Crystal; Symmetry; Case; Theory; Remark; Result; observed
PtAu5Ag4; P4/mmm; (101) surface, 11.3 Å film; PET-OMat-S (machine-learned potential); -; γ_surf 0.96 J m-2; -
ScCuSSe; C2/m; (110) facet, 10.7 Å film; r²SCAN; -; computed bandgap 1.42 eV; -
BeZnTe2; P3m1; (11-20) facet, 10.3 Å film; HSE12s; doubtful: it includes the strain energy of another functional's geometry; γ_surf 0.25 J m-2; -
Cd4ZnSeTe4; I-4m2; (100) facet, 6.7 Å film; GGA-PBEsol; -; γ_surf 0.31 J m-2; -
Pt4Pd5Zn4; I4/m; (110) surface, 20.5 Å film; GGA-PBEsol; -; density of electronic states g(E) within roughly 0.2 eV on either side of the Fermi level 0.619 states/eV per atom; -
PtAuMg2; R-3m; -; WC; -; density of electronic states g(E) within roughly 0.4 eV on either side of the Fermi level 0.377 states/eV per atom; -
In2Ga2BAs5; Cm; -; HSEsol; -; computed minimum direct band gap 0.777 eV; -
Tl4InI5; -; (010) slab, about 10 Å thick, with Ag for the outermost In; GGA-PBEsol; -; "average distance from each atom to its closest neighbor 3.284 angstrom; separation of the outermost nuclei along the surface normal 6.788 angstrom; nearest-neighbour distance from a substitution site to the rest of the slab 2.898 angstrom"; -
Zr2Sn3S7Se3; Cm; -; HSE06+D3; -; computed minimum direct band gap 1.843 eV; -
MgS2; Pa-3; (001) facet, 15.2 Å film; LDA; -; E_vac − E_CBM 3.48 eV; -
RuCoPbO6; P312; neutral H in an interstitial position (H_i), 27-atom cell; HSE12s; -; "net magnetic moment of the simulation cell (spin only) 8.013 μ_B; largest atomic spin magnetic moment 1.732 μ_B"; -
Sc2MnS4; Fd-3m; neutral Li in an interstitial position (Li_i), 28-atom cell; GGA-PBEsol; not the ground state; "computed maximum bandgap in the neighbourhood of the Fermi energy 0.315 eV; computed energy gap between occupied and unoccupied states 0.000 eV"; -
YFeAl4; Pmma; -; r²SCAN; -; density of electronic states g(E) within roughly 0.4 eV on either side of the Fermi level 0.484 states/eV per atom; -
Sr2ZnNAs; P2_1/m; (010) facet, 8.0 Å film; GGA-PBEsol; -; computed bandgap 0.79 eV; -
ordered In0.5Ga0.5S; Cm; isolated sheet, 2 layers; HSE06+D3; doubtful; E_vac − E_CBM 3.25 eV; -
Sr2MnTe2F2; P-4m2; neutral Sr-on-Mn antisite, 28-atom cell; r²SCAN; -; "average outward relaxation of the first-neighbor shell around the defect 0.289 angstrom; displacement d_max of the most displaced host atom 0.322 angstrom"; -
Sc6Ru5Ag; Immm; (001) facet, 6.7 Å film; SevenNet-0 (machine-learned potential); -; γ_surf 1.58 J m-2; -
AuCu2GaS4; I-42m; As substituting for S, 1 in 16; GGA-PBEsol; -; density of electronic states g(E) within roughly 0.4 eV on either side of the Fermi level 0.537 states/eV per atom; -
CoPtCu4; P-3m1; (10-10) surface, 9.0 Å film; HSE12s; -; computed bandgap 0.00 eV; -
stannite Cu2ZnSiTe4; I-42m; Ru substituting for Zn, 1 in 5; vdW-DF2; -; "net magnetic moment of the simulation cell (spin only) 1.999 μ_B; largest atomic spin magnetic moment 1.049 μ_B"; -
Zr3TiSi4O16; C2; -; LAK; doubtful: it includes the strain energy of another functional's geometry; enthalpy of mixing ΔH_mix from the I41/a end members ZrSiO4 and TiSiO4 13.46 meV/atom; -
Sr3ScRhO6; R-3c; -; r²SCAN; -; "unit-cell edge length a 9.681 angstrom; unit cell dimension c 11.04 angstrom"; -
ScZrN2; R-3m; (11-20) facet, 11.2 Å film; r2SCAN+SOC; doubtful: it includes the strain energy of another functional's geometry; γ_surf 2.98 J m-2; -
Mn7P4; P-6m2; -; PBEsol+DMFT; -; "maximum long-time d-shell magnetic moment in the paramagnetic phase 3.671 μ_B; largest equal-time local magnetic moment of any d shell 3.804 μ_B"; -
In2Al3P2As3; C2; (100) facet, 18.2 Å film; HSE06; -; computed bandgap 1.82 eV; -
MgMoIr2; P4/mmm; Ru substituting for Ir, 1 in 16; r²SCAN; -; density of electronic states g(E) within roughly 0.4 eV on either side of the Fermi level 0.579 states/eV per atom; -
Y3Pt2Ni; P21/m; Ca substituting for Y (next to 1 Ni and 6 Pt), 1 in 12; GGA-PBEsol; -; substitution energy 0.80 eV; -
Mg2La3In; P4/mmm; -; GGA-PBEsol; -; ΔHf -0.23 eV per atom; -
TiNbZnSn; Pmmm; neutral Sn vacancy, 32-atom cell; HSE06; -; density of electronic states g(E) within roughly 0.4 eV on either side of the Fermi level 0.428 states/eV per atom; -
GeTe; R-3m; -; rVV10; -; average volume per atom 30.0 Å³ per atom; GeTe (Fm-3m): volume 27.27 Å³/atom (diffraction)
LaCuIn; P31m; Ga substituting for In, 1 in 9; BEEF-vdW; -; substitution energy -0.04 eV; -
Ta5Sn; -; (010) slab, about 14 Å thick ({110} on the underlying cubic axes), with W for the outermost Ta; optB88-vdW; -; density of electronic states g(E) within roughly 0.2 eV on either side of the Fermi level 0.799 states/eV per atom; -